Computed values

tetragonal Li₄RhH₄ [I4/m] by GGA-PBE → density of states within about 0.4 eV of the Fermi level 0.139 states/eV per atom
monoclinic Hf₂CoNi₃Si₄ [Cm] by GGA-PBEsol → shortest distance between two atoms 2.223 Å
monoclinic Ga₃Al₂As₅ [Cm], Zn substituting for Ga (Zn_Ga) (site 1 of 3), 1 in 9 by r²SCAN (remark: doubtful) → substitution energy 0.78 eV
rhombohedral lithium bismuthate [R3̄c] by HSE06@PBE (remark: doubtful) → theoretical widest gap near the Fermi level 1.495 eV [measured: LiBiO3 (Pccn): optical gap 1.63 eV (diffuse reflectance)]
CaAlBSnO6 [R3] by GGA-PBEsol → volume 11.8 Å³/atom
monoclinic BiSb₃Se₂Te₄ [Cm], neutral Bi antisite on the Sb site (Bi_Sb) (site 2 of 3), 30-atom cell by PBE+D3(BJ) → mean outward shift of the defect site's first shell of neighbours 0.052 Å, largest shift of a host atom 0.074 Å
CsCl-type IrAl, neutral Al antisite on the Ir site (Al_Ir), 32-atom cell by GGA-PBE (remark: doubtful) → density of states within about 0.4 eV of the Fermi level 0.269 states/eV per atom
rock-salt ScN [Fm-3m], (001) surface, 13.4 Å film by PW91 (remark: doubtful) → work function 3.28 eV
monoclinic SnPtS₂Se₂ [C2/m] by PBE+D3(BJ) (remark: doubtful: the gap is so narrow that the bands may be inverted) → hole mass (harmonic mean over directions) 0.361 m_e
tetragonal cadmium indium selenide [I4̄2m], (101) facet, 15.5 Å film by PBE+D3 → electron affinity 4.78 eV
RuPd2NiGe2 [P4/nmm], (100) surface, 3.6 Å film by GGA-PBEsol → density of states within about 0.2 eV of the Fermi level 0.988 states/eV per atom
TaWO4 [Cmmm], (100) surface, 10.5 Å film by GGA-PBEsol (remark: doubtful) → density of states within about 0.2 eV of the Fermi level 0.457 states/eV per atom
tetragonal silver pertechnetate [I4₁/a] by SevenNet-l3i5 (machine-learned potential) → volume 14.5 Å³/atom [measured: volume 13.84 Å³/atom (100 K, diffraction)]
titania(B), (100) facet, 17.3 Å film by r²SCAN → ionization potential 7.78 eV [measured: TiO2 (phase not stated): ionisation energy 7.3 eV]
trigonal SnGeO₄ [P3̄m1], neutral Ge-site vacancy (V_Ge), 24-atom cell by LDA → net spin moment of the cell 4 μB, largest spin moment on one atom 0.540 μB
InGaTe2 [P-6m2], Cl substituting for Te (next to 3 Ga), 1 in 16 by MACE-MPA-0+D3(BJ) (machine-learned potential) → substitution energy -0.59 eV
monoclinic BiSb₃Se₃Te₃ [Cm], As substituting for Se (As_Se) (next to 3 Sb), 1 in 9 by r2SCAN+rVV10 (remark: doubtful: it includes the strain energy of another functional's geometry) → substitution energy 0.97 eV
silver(I) chloride, (001) thin film, about 11 Å thick by r2SCAN+rVV10 → theoretical smallest direct gap 2.689 eV
trigonal HfMoCN [P3], neutral Mo antisite on the Hf site (Mo_Hf) (3-fold site), 36-atom cell, from the pure elements by GGA-PBEsol → formation energy 1.74 eV
cubic CaMgGe [F4̄3m] by r²SCAN → volume 25.7 Å³/atom
tetragonal TaWMo [I4mm] by GGA-PBE → density of states within about 0.2 eV of the Fermi level 0.383 states/eV per atom, mean Fermi velocity 8.115 10⁵ m/s
InGaAl2Se6 [P1], neutral Se vacancy (site 2 of 6), 30-atom cell, from the pure elements by GGA-PBE (remark: doubtful: it includes the strain energy of another functional's geometry) → formation energy 1.16 eV
1T-Nb2CS2 [P-3m1] by PBE+D3(BJ) → theoretical band gap 0.00 eV [measured: Nb2CS2 (MXene): band gap 0 eV (a metal, no gap)]
TiPdSi2 [P21/m] by GGA-PBEsol → lattice constant a 4.869 Å, lattice constant b 3.519 Å, lattice constant c 6.867 Å, density 5.951 g/cm³, mean distance to the nearest neighbour 2.419 Å, β of the conventional cell 93.42 °